First-principles data

Q: What does LDA give for SrI2 (R-3m)?
A: The cell volume per atom is 42 Å^3/atom.
When SrI2 (Pbca) is measured, the volume is 41.18 Å³/atom (diffraction).